Computed values

According to PET-MAD-S 1.6 (machine-learned potential), LiSbSe2 (space group Cm) has a volume per atom of 24.4 Å³ per atom.
At the GW (G0W0@PBE) level, h-boron nitride (space group P63/mmc) (-1.5% biaxial strain in the (0001) plane, other dimensions held) shows a theoretical band gap Eg of 5.13 eV. Experimentally, unstrained BN (hexagonal, P63/mmc) has a band gap of 6.4 eV (approximate).
According to PBEsol, hcp palladium (space group P63/mmc) has an a of 2.720 angstrom, a c-axis lattice parameter of 4.559 angstrom, a mass per unit volume of 12.10 g/cm3, a mean nearest-neighbor separation of 2.720 angstrom, a minimum distance from Pd to its nearest neighbors of 2.720 angstrom and a longest Pd bond length in the first coordination shell of 2.768 angstrom. Experimentally, Pd (Fm-3m) has a density of 11.9 g/cm³ (288 to 293 K).
According to r²SCAN, Zr2Al2O7 (space group C2/m) has a mh* (harmonic average over directions) of 1.654 m_0.
According to PBEsol, MoTa2Se8 (space group Cmmm) has a density of states N(E) averaged over approximately EF ± 0.4 eV of 0.583 states/eV per atom.
According to PBEsol, GaMn2P3 (space group P-6m2) (at 9 GPa) has a density of states N(E) averaged over approximately EF ± 0.2 eV of 0.761 states/eV per atom, a spin polarization around the Fermi energy of -19.22 % and a maximum local spin moment of 0.212 μB.
At the CHGNet 0.3.0 (machine-learned potential) level, CdMnTe2 (space group Pmmm) shows a volume per atom of 27.1 Å³ per atom.
At the PET-OMAD-S (machine-learned potential) level, W2Al3 (space group Fmmm) shows a softest optical mode frequency at q = 0 (negative if unstable) of 15.83 cm^-1.
According to r²SCAN, Ge2CO6 (space group C2) (remark: without LO-TO splitting) has a highest optical phonon frequency at Γ of 1071 cm^-1.
According to PBEsol, rock-salt hafnium nitride (space group Fm-3m) has a volume per atom of 11.4 Å³ per atom. In experiments on it, the volume is 11.53 Å³/atom (diffraction).
At the MACE-MPA-0 (machine-learned potential) level, Sc3BN4 (space group Pm) (at 9 GPa) shows a volume per atom of 11.5 Å³ per atom.
According to r²SCAN, molybdenum (Mo) (space group Im-3m) has a bulk elastic modulus of 272 GPa. Experiment gives Mo (Im-3m) a bulk modulus of 261.2 GPa (bcc, polycrystal, 298 K).
At the PBE level, SnCO4 (space group I-4) (+2.4% biaxial strain in the (001) plane) shows a static dielectric constant of 7.8.
According to PBEsol, PdIrMn2 (space group C2/m) (+2% biaxial strain in the (001) plane) has a volume per atom of 13.7 Å³ per atom.
According to PBEsol, NiIrSi2 (space group Pmm2) (+2% biaxial strain in the (001) plane) has a density of states N(E) averaged over approximately EF ± 0.2 eV of 0.298 states/eV per atom, an average vF of 5.284 10⁵ m/s, an E_strained − E_unstrained of 10.52 meV/atom and an average in-plane stress (tensile positive) of 6.775 GPa.
According to PET-OMat-S (machine-learned potential), TiIrO3 (space group R3) has a stiffness matrix element C11 of 210.3 GPa, a stiffness matrix element C12 of 198.8 GPa, a stiffness matrix element C13 of 215.1 GPa, a stiffness matrix element C33 of 280.7 GPa and a stiffness matrix element C44 of 2.38 GPa.
At the r²SCAN level, Mn2Fe3Ni7 (space group Fmmm) (+0.5% biaxial strain in the (001) plane) shows a net magnetic moment μ of 1.71 Bohr magnetons per atom.
At the PBEsol level, BaSrTi2O6 (space group P4mm) (+3% biaxial strain in the (001) plane, other dimensions held) shows a softest optical mode frequency at q = 0 (negative if unstable) of -240.5 cm^-1, a direction-averaged optical dielectric constant of 6.316, a mean long-wavelength refractive index of 2.513 and a double refraction (ne − no) of -0.079. In the lab, Ba0.5Sr0.5TiO3 (alloy, Pm-3m) shows an electronic permittivity of 5.37 (298 K, square of refractive index, film deposited at 0% OMR, refractive index squared) and a refractive index of 2.45 (film, at 470 nm, 298 K).
According to mBJ, SrLi4Se2I2 (space group P4/mmm) (-1% uniaxial strain along [110]) has a theoretical minimum vertical band gap of 2.911 eV.
According to rev-vdW-DF2, NiCoGeSi (space group Pmm2) (-2% biaxial strain in the (100) plane) (remark: doubtful: it relaxed to a cell whose proportions differ from the given one's by over 8%) has a volume per atom of 12.2 Å³ per atom.
According to PBE, wurtzite cadmium sulfide (+6.75% shear strain between [11-20] and [0001]) (remark: without LO-TO splitting) has a highest optical phonon frequency at Γ of 280 cm^-1. Measurements on CdS (F-43m) find a highest zone-centre phonon of 246 cm⁻¹ (film, 4.1 nm, 100 K, in situ resonant Raman).
According to PBE, Cd3SSe2 (space group P-3m1) (at 3 GPa) (remark: doubtful) has a density of states N(E) averaged over approximately EF ± 0.2 eV of 0.133 states/eV per atom.
At the PBE level, manganese (Mn) (space group Fm-3m) (remark: doubtful) shows an a of 3.508 angstrom, a mass per unit volume of 8.450 g/cm3, a mean nearest-neighbor separation of 2.481 angstrom, a minimum distance from Mn to its nearest neighbors of 2.481 angstrom and a longest Mn bond length in the first coordination shell of 2.481 angstrom. In experiments on Mn (α, complex cubic, I-43m), the density is 7.4 g/cm³.
According to CHGNet 0.3.0 (machine-learned potential), ZrO2 (space group P42/nmc) (-1.2% biaxial strain in the (001) plane) has a volume per atom of 11.5 Å³ per atom. In experiments on unstrained ZrO2 (P42/nmc), the volume is 11.13 Å³/atom (diffraction).
According to WC, ordered GaP0.75Sb0.25 (space group Amm2) (remark: without LO-TO splitting) has a highest optical phonon frequency at Γ of 358 cm^-1.
At the r²SCAN level, Ge2Si (space group I-4m2) (+1% biaxial strain in the (110) plane) shows a theoretical band gap Eg of 0.60 eV.
According to LDA+SOC, ScGe2InTe5 (space group P3m1) (remark: doubtful) has a density of states N(E) averaged over approximately EF ± 0.2 eV of 0.203 states/eV per atom.
According to PBE+D3, GeSiN2O (space group Cm) (-1% uniaxial strain along [100]) has a CBM effective mass of 0.46 m_0.
According to PBE, ordered Mg0.6Cd0.4O (space group I4/mmm) has a theoretical band gap Eg of 0.89 eV.
According to PBE+U, FeInCo4O7 (space group P63/mmc) has an a of 3.350 angstrom and a c-axis lattice parameter of 32.99 angstrom.
According to PBEsol, Hf3WO8 (space group Amm2) has a volume per atom of 10.5 Å³ per atom.
At the PBE level, Fe3Co4Ni2Ge3 (space group P-3m1) shows a volume per atom of 11.8 Å³ per atom.